Na4FeO4 (P-1): calculated and measured properties

Volume
- expt.: 13.48 Å³/atom (diffraction)
- calculated, a learned potential, on a structure that the potential relaxed and DFT didn't, by a learned potential, on a structure that it relaxed and DFT didn't: 13.19 Å³/atom